First-principles data

Task: estimate the r²SCAN+rVV10 result for AuMn2C in P6_3/mmc.
Answer: density of states within about 0.4 eV of the Fermi energy 0.367 states/eV per atom, spin polarization near the Fermi level -44.46 % and largest on-site spin moment 2.821 μ_B

Task: estimate the BLYP result for Pd5ZrSc4 in P4/mmm (remark: doubtful: it includes the strain energy of another functional's geometry).
Answer: enthalpy of formation -0.89 eV/atom

Q: What does LDA+SOC give for the (10-10) surface of CrRh5 in P-62m (4.0 Å film)?
A: The density of states within about 0.2 eV of the Fermi energy is 1.841 states/eV per atom, the largest on-site spin moment is 1.698 μ_B and the maximum absolute local orbital moment is 0.025 μ_B.

Q: What does MACE-MPA-0 (machine-learned potential) give for Rh4MnLa2B4 in C2/m?
A: The enthalpy of formation is -0.58 eV/atom.

Q: What does MS-B86bl give for a (11-20)-oriented Al2Ni3PdHf2 surface in P3m1 (10.2 Å film)?
A: The density of states within about 0.2 eV of the Fermi energy is 0.668 states/eV per atom.

Task: estimate the DFT (LDA) result for Sc2Zn3Si in Fmmm.
Answer: density of states within about 0.4 eV of the Fermi energy 0.544 states/eV per atom

Q: What does DFT (PBEsol) give for a two-dimensional crystal of Mo2ZrSe4Te2?
A: The cell parameter a is 3.389 Å, the lattice parameter b is 17.96 Å and the thickness t measured between outermost atomic centres is 3.708 Å.

Task: estimate the N12 result for Pd substituting for Rh in SrRhAuGa2 in Cmme (1 in 6).
Answer: density of states within about 0.4 eV of the Fermi energy 0.425 states/eV per atom

Experimentally, SnCdCu2Se4 (I-42m) has a volume of 24.26 Å³/atom (diffraction).
Q: What does DFT (r2SCAN) give for SnCdCu2Se4 in Fmm2?
A: The volume per atom is 24.6 A^3/atom.

Q: What does AM05 give for tantalum on the niobium site in L12 Ru3Nb (1 in 8) (remark: doubtful: it includes the strain energy of another functional's geometry)?
A: The substitutional energy is -0.30 eV.

Task: estimate the r²SCAN+SOC result for a neutral vacant tin site in Sn2AlBa3O9 in P-3m1 (30-atom cell).
Answer: density of states within about 0.4 eV of the Fermi energy 0.819 states/eV per atom

Q: What does PBEsol+D3(BJ) give for HgHI in P1 (remark: doubtful)?
A: The directionally averaged hole effective mass (harmonic mean) is 3.728 mₑ.

Task: estimate the hybrid DFT (HSE06) result for Rh4IrV in Cmmm.
Answer: computed energy band gap 0.00 eV

Q: What does rVV10 give for a two-dimensional crystal of SnTiHfS6 in Cm (2 layers)?
A: The cleavage energy Ecl is 0.40 J/m^2.

Task: estimate the HSE06+D3 result for Ti3Br2Cl4 in P1.
Answer: mass density 4.029 g/cm3, ⟨dNN⟩ 2.468 Å, cell parameter a 5.675 Å, lattice parameter b 5.678 Å, length of lattice vector c 6.806 Å and mean interatomic distance between chlorine and its 3 nearest neighbouring atoms 2.439 Å

Task: estimate the PET-MAD-S 1.6 (machine-learned potential) result for a neutral vacant tellurium site (site 1 of 8) in Pd2PtHfTe8 in P3m1 (36-atom cell, from the pure elements).
Answer: formation energy E_f 1.01 eV

Q: What does hybrid DFT (HSE06) give for a (110)-oriented Cu4Pt surface in I4/mmm (7.7 Å film)?
A: The computed energy band gap is 0.00 eV.

Q: What does rigid-ion Morse (force field) give for the (101) surface of Ruddlesden-Popper Sr3Fe2O6 in I4/mmm (3.7 Å film) (remark: not the ground state)?
A: The surface energy is 1.19 J/m^2.

Task: estimate the DFT (r2SCAN) result for a neutral vacant molybdenum site in Mo2Nb2TaSi10 in Fmmm (45-atom cell).
Answer: density of states within about 0.4 eV of the Fermi energy 0.339 states/eV per atom

Task: estimate the hybrid DFT (HSE06) result for the neutral oxygen interstitial in Cu4Rh in I4/m (30-atom cell).
Answer: density of states within about 0.4 eV of the Fermi energy 0.289 states/eV per atom

Q: What does hybrid DFT (HSE06) give for AgPt9Y2 in P4/mmm?
A: The density of states within about 0.4 eV of the Fermi energy is 0.630 states/eV per atom.

Task: estimate the MACE-MPA-0 (machine-learned potential) result for lithium on the titanium site in Au4Ti in C2/m (1 in 6).
Answer: substitutional energy -0.05 eV

Task: estimate the r²SCAN+D3(BJ) result for a two-dimensional crystal of Sb2STe2 in R-3m (2 layers).
Answer: computed energy band gap 0.69 eV

Q: What does MVS give for a (10-10)-oriented AgScSe2 surface in P-3m1 (10.0 Å film)?
A: The ionization potential is 5.83 eV.

Task: estimate the hybrid DFT (HSE06) result for a (11-20)-oriented Zn2CdS3 surface in R3m (5.8 Å film).
Answer: E_vac − E_CBM 3.38 eV

Q: What does DFT (r2SCAN) give for AuBS2 in P2_1?
A: The electron band mass is 0.61 mₑ.

Task: estimate the DFT (PBEsol) result for Ga3AlSb2As2 in Amm2 (remark: doubtful: two programs disagree under PBEsol).
Answer: volume per atom 27.2 A^3/atom

Task: estimate the BEEF-vdW result for germanium on the tin site in SnAu2Ba in P6_3/mmc (1 in 8).
Answer: density of states within about 0.4 eV of the Fermi energy 0.492 states/eV per atom

Q: What does r²SCAN+SOC give for a neutral Sc vacancy (13-fold site) in Sc4CSe3 in Cmmm (32-atom cell, from the pure elements) (remark: doubtful: it includes the strain energy of another functional's geometry)?
A: The formation energy E_f is 3.06 eV.

Q: What does MS-PBEl give for Au4AgBa2Sb3 in C222?
A: The density of states within about 0.4 eV of the Fermi energy is 0.308 states/eV per atom.

Task: estimate the HSE12 result for LaPd2GeSb in P4/nmm.
Answer: density of states within about 0.2 eV of the Fermi energy 0.304 states/eV per atom

Task: estimate the MACE-MPA-0 (machine-learned potential) result for Al8RhCo5Mn2 in I4/mmm.
Answer: polycrystalline shear modulus in the Voigt-Reuss-Hill approximation 91.83 GPa, Young's modulus (Voigt–Reuss–Hill average) 229.0 GPa, highest phonon frequency at q = 0 for the cell used in the calculation 352.8 1/cm, mixing enthalpy with respect to P4/mmm MnCo3Al4 and P4/mmm MnRh3Al4 14.42 meV atom⁻¹, ν_VRH 0.247 and polycrystalline longitudinal sound velocity 6.674 km/s